DFT results

When a neutral Ti vacancy defect (Va_{Ti}) (site 1 of 2) in WTi2VO8 in Cmm2 (24-atom cell, from the pure elements) is calculated with LDA (remark: doubtful: it includes the strain energy of another functional's geometry), the ΔE_f is 5.41 eV. When a (0001) thin film of Tc (about 9 Å thick) is calculated with PBE, the lattice parameter along the a axis is 2.750 Å, the mean nearest-neighbour distance is 2.587 Å and the thickness between the outermost atoms is 6.435 Å. When SrSnP in P4/nmm is calculated with r²SCAN, the E_form is -0.87 eV per atom. When a two-dimensional (2D) nanosheet of BN in P-6m2 (3 layers) is calculated with r²SCAN+rVV10, the calculated minimum direct energy gap is 5.190 eV. In the lab, BN (hexagonal (h-BN), P63/mmc) shows a smallest direct gap of 6.4 eV (film, 300 K, photocurrent spectroscopy). When WMoN2 in P3m1 (under +1% of biaxial strain in the (0001) plane) is calculated with PBE, the lattice parameter along the a axis is 2.901 Å and the c is 5.727 Å. When a sheet of WMo2ReS8 is calculated with GFN1-xTB (tight binding), the near-Fermi-level density of states (DOS, window half-width ≈ 0.4 eV) is 0.251 states/eV per atom. We ran LDA on the (0001) surface of rhombohedral Sb in R-3m (14.7 Å film) (remark: doubtful: the k-mesh, or the interpolation on it, may be too coarse) and found that its work function Φ is 4.45 eV. When Sb (rhombohedral, R-3m) is measured, the work function is 4.6 eV. We ran PBEsol on ordered PtSi0.25Ge0.75 in Pm and found that its near-Fermi-level density of states (DOS, window half-width ≈ 0.4 eV) is 0.262 states/eV per atom and its energy of mixing ΔE_mix (reference states: PtSi and PtGe, both in space group Pnma) is 3.481 meV atom⁻¹.